GGA-PBE gives LuAlO3 (space group R3m) a lowest optical phonon frequency at Γ (imaginary shown as negative) of 169.5 1/cm. GGA-PBE predicts that cubic rubidium germanium triiodide (at 2 GPa) has a cell parameter a of 5.807 Å, a density ρ of 4.568 g/cc, a mean NN distance of 3.144 Å, a shortest Ge nearest-neighbour distance of 2.904 Å, a longest Ge–neighbour distance in the first coordination sphere of 2.904 Å and a (V − V0)/V0 of -8.595 %. In the lab, RbGeI3 (Pm-3m) at ambient pressure shows a = 5.994 Å (diffraction). GGA-PBEsol predicts that ordered GaP0.25As0.5Sb0.25 (space group Pm) (-1.5% biaxial strain in the (100) plane, other dimensions held) has a strain energy Es of 6.076 meV atom⁻¹ and an average in-plane stress (tensile positive) of -2.688 GPa. GGA-PBEsol gives ZrSn2PtS8 (space group C2/m) an enthalpy of formation of -0.66 eV per atom. PBE+U predicts that BaLaNi2O5 (space group P4/mmm) has an enthalpy of formation of -2.30 eV per atom. r²SCAN gives a two-dimensional structure of ZnSn2O3 an enthalpy of formation of -1.26 eV per atom. PBE0@PBE predicts that AlB4N3P2 (space group Cm) has a calculated Eg of 2.08 eV. GGA-PBEsol gives ordered In0.2Ga0.8As (space group R3m) (at 4 GPa) (remark: doubtful: the gap is so narrow that the bands may be inverted) a conduction-band effective mass of 0.03 mₑ. GGA-PBE predicts that MnFe3 (space group P4/mmm) has a net magnetization of 1.78 μB per atom. BLYP gives spinel magnesium thioindate (remark: doubtful: it includes the strain energy of another functional's geometry) an enthalpy of formation of -0.80 eV per atom. GFN1-xTB (tight binding) gives rutile titanium(IV) oxide (+2.25% biaxial strain in the (001) plane) a strain energy Es of 6.348 meV atom⁻¹ and an average in-plane stress (tensile positive) of 4.644 GPa. LDA predicts that BiSbSTe2 (space group R3m) has a direction-averaged hole mass mh (harmonic mean) of 0.188 mₑ. GGA-PBE predicts that WSSe (space group P-3m1) (remark: doubtful: it includes the strain energy of another functional's geometry) has an energy relative to the P3m1 ordering of 1.733 meV atom⁻¹. GGA-PBE predicts that ordered Zn2Ge0.5Si0.5O4 (space group I-4) (+1% uniaxial strain along [110]) has a unit-cell parameter c of 6.587 Å, a density ρ of 4.766 g/cc, a mean NN distance of 1.793 Å, a shortest Ge nearest-neighbour distance of 1.778 Å, a longest Ge–neighbour distance in the first coordination sphere of 1.779 Å and an average lateral strain of -0.344 %. GGA-PBE gives Pb3Zr2TiO9 (space group Pm) a calculated Eg of 2.57 eV. vdW-DF-cx+U predicts that ordered Cd0.5Zn0.5O (space group R3m) has a volume of 13.3 A^3/atom. GFN1-xTB (tight binding) predicts that hcp elemental ruthenium (+1.5% biaxial strain in the (0001) plane) (remark: without LO-TO splitting) has a maximum zone-center phonon frequency (no LO-TO splitting) of 199 1/cm. r²SCAN+D3(BJ) predicts that In3P2As (space group Imm2) has a direction-averaged hole mass mh (harmonic mean) of 0.140 mₑ. r²SCAN predicts that BeZnS2 (space group R3m) has a lowest optical phonon frequency at Γ (imaginary shown as negative) of 115.3 1/cm, an orientationally averaged electronic relative permittivity εr,∞ of 5.185, an orientationally averaged refractive index in the long-wavelength limit of 2.277 and a ne − no of 0.029. LDA gives Cu2ScGaO4 (space group P-3m1) a bulk modulus B0 of 167 GPa. PET-OMat-S (machine-learned potential) gives PdNiGeSi (space group Pm) a bulk modulus B0 of 138 GPa. GGA-PBEsol gives ordered InP0.25As0.25Sb0.5 (space group P3m1) a lowest optical phonon frequency at Γ (imaginary shown as negative) of 26.92 1/cm. GGA-PBE gives InAg7O4 (space group C2/m) a cell parameter a of 7.185 Å, a unit-cell parameter b of 6.705 Å, a unit-cell parameter c of 9.714 Å, a density ρ of 6.705 g/cc, a mean NN distance of 2.110 Å and a lattice angle β of the conventional cell of 98.71 deg. MACE-MPA-0 (machine-learned potential) gives Fe5CoTe6 (space group P-3m1) (remark: without LO-TO splitting) a maximum zone-center phonon frequency (no LO-TO splitting) of 205 1/cm.